{"compound": "hexagonal arsenic(III) telluride (As₂Te₃)", "space_group": "#173", "measured": "As2Te3 (amorphous): optical gap 0.87 eV", "method": "G0W0 with spin-orbit coupling", "calculated bandgap [eV]": 1.36}
{"compound": "A15 V3Si", "space_group": "Pm-3n", "measured": "band gap 0 eV (a metal, no gap)", "method": "r2SCAN", "calculated bandgap [eV]": 0.00}
{"compound": "monoclinic In₂B", "space_group": "#5", "method": "r2SCAN", "calculated bandgap [eV]": 0.00}
{"compound": "monoclinic SnWO₅", "space_group": "#4", "method": "r²SCAN+rVV10", "calculated bandgap [eV]": 2.54}
{"compound": "tetragonal YFeCoB₂", "space_group": "#119", "method": "r2SCAN", "calculated bandgap [eV]": 0.00}
{"compound": "orthorhombic BiGa₃O₆", "space_group": "#57", "system": "NSP calculation", "method": "r²SCAN+U+rVV10", "calculated bandgap [eV]": 3.77}
{"compound": "AgBiF4", "space_group": "I41/amd", "method": "r2SCAN", "calculated bandgap [eV]": 3.38}
{"compound": "orthorhombic La₅P₃Te", "space_group": "#63", "method": "HSE06", "calculated bandgap [eV]": 0.00}
{"compound": "rhombohedral Be₃WO₆", "space_group": "#146", "method": "HSE06", "calculated bandgap [eV]": 5.27}
{"compound": "trigonal Be(SCN)₂", "space_group": "#156", "method": "HSE06", "calculated bandgap [eV]": 0.66}
{"compound": "orthorhombic CuMgCrTe₃", "space_group": "#47", "method": "r²SCAN+rVV10", "calculated bandgap [eV]": 0.00}
{"compound": "L10 NiPd", "space_group": "#123", "method": "PBEsol", "calculated bandgap [eV]": 0.00}
{"compound": "ordoñezite (zinc antimonate)", "measured": "band gap 3.38 eV (tri-rutile, single crystal, optical absorption)", "method": "r2SCAN", "calculated bandgap [eV]": 1.65}
{"compound": "monoclinic Ta₂VN₅", "space_group": "#12", "method": "r2SCAN", "calculated bandgap [eV]": 0.54}
{"compound": "orthorhombic Cs₂LiCl₃", "space_group": "#62", "method": "r²SCAN0", "calculated bandgap [eV]": 7.42}
{"compound": "trigonal yttrium hypocarbide (Y₂C)", "space_group": "#164", "measured": "Y2C (R-3m): band gap 0 eV (metallic, no gap)", "method": "r2SCAN", "calculated bandgap [eV]": 0.00}
{"compound": "hexagonal Hf₂V₂Zn₃", "space_group": "#191", "method": "r2SCAN", "calculated bandgap [eV]": 0.00}
{"compound": "Ni2TiSiO6", "space_group": "Pna21", "method": "r²SCAN+U", "calculated bandgap [eV]": 3.34}
{"compound": "hexagonal HoRh₃B₂", "space_group": "#191", "method": "r2SCAN", "remark": "4f levels left out", "calculated bandgap [eV]": 0.00}
{"compound": "NaMn3AlO8", "space_group": "P-1", "method": "HSE06", "calculated bandgap [eV]": 3.47}
{"compound": "tetragonal Pb₅Ti₆SnO₁₈", "space_group": "#99", "method": "HSE06", "calculated bandgap [eV]": 2.09}
{"compound": "Mg5VO6", "space_group": "P-3m1", "method": "HSE06", "calculated bandgap [eV]": 3.18}
{"compound": "Ta3N5", "space_group": "Cmcm", "method": "r²SCANh", "calculated bandgap [eV]": 2.23}
{"compound": "trigonal CoTiN₂", "space_group": "#156", "method": "r2SCAN", "calculated bandgap [eV]": 0.00}